First-principles data

Crystal & Space group & Case & Functional & Volume [Å³/atom] & measured \\
\hline
trigonal WHfS2Te2 & P-3m1 & - & rev-vdW-DF2 & 22.3 & - \\
orthorhombic IrPdNi5 & Imm2 & - & PET-OMat-S (machine-learned potential) & 12.1 & - \\
Bi2O2Te & I4/mmm & - & N12 & 19.9 & - \\
TlKS & Pnma & - & DFT (r2SCAN) & 30.5 & - \\
monoclinic Cu2HgSiS3Se & Cm & - & TM & 19.7 & - \\
tetragonal GdSc2ZnN & P4/mmm & at 2.5 GPa & MACE-MPA-0 (machine-learned potential) & 18.2 & - \\
tetragonal Ga2AsBi & I-42d & at 3 GPa & WC & 25.7 & - \\
monoclinic TiPdZn6 & C2/m & - & DFT (r2SCAN) & 14.4 & - \\
tetragonal Cu2InMnSe4 & I-42m & - & MACE-MPA-0 (machine-learned potential) & 24.0 & - \\
InGa3Al2N6 & C222 & -3% biaxial strain in the (001) plane & PET-OMAD-S (machine-learned potential) & 11.4 & - \\
tetragonal SrCaFeGeO6 & P42/mmc & - & PET-OMat-S (machine-learned potential) & 11.5 & - \\
MoRu2Zn & Fm-3m & - & DFT (r2SCAN) & 14.0 & - \\
triclinic SnC2N2Se2 & P-1 & at 2 GPa & rev-vdW-DF2 & 19.1 & - \\
LiLuF4 & I41/a & - & PET-MAD-S 1.6 (machine-learned potential) & 11.4 & - \\
triclinic CuWO4 & P-1 & - & MACE-MPA-0 (machine-learned potential) & 11.9 & volume 11.10 Å³/atom (diffraction) \\
Y3RhPd2Ga3 & P-62m & - & PET-OMAD-S (machine-learned potential) & 18.9 & - \\
tetragonal Nb2VPt & P42/mmc & no spin & HSEsol & 15.7 & - \\
chalcopyrite-type CuPN2 & - & -0.8% uniaxial strain along [001] & hybrid DFT (HSE06) & 9.6 & - \\
orthorhombic SrNa2SiTe4 & I222 & - & PET-MAD-S 1.6 (machine-learned potential) & 33.6 & - \\
tetragonal Sr2Pd3MgBi4 & P-4m2 & - & DFT (r2SCAN) & 26.3 & - \\
anticotunnite Li2O & - & +0.75% uniaxial strain along [001] & PET-MAD-S 1.6+D3(BJ) (machine-learned potential) & 7.3 & unstrained Li2O (Fm-3m): volume 8.26 Å³/atom (diffraction) \\
Ca4As2BrI & R-3m & - & PET-MAD-S 1.6 (machine-learned potential) & 29.7 & - \\
orthorhombic SrTaNO2 & Ima2 & -1.5% biaxial strain in the (001) plane & SevenNet-l3i5 (machine-learned potential) & 13.2 & - \\
phi-AgIn2 & I4/mcm & -0.75% uniaxial strain along [001] & PET-MAD-S 1.6 (machine-learned potential) & 22.5 & unstrained AgIn2 (I4/mcm): volume 22.17 Å³/atom (diffraction) \\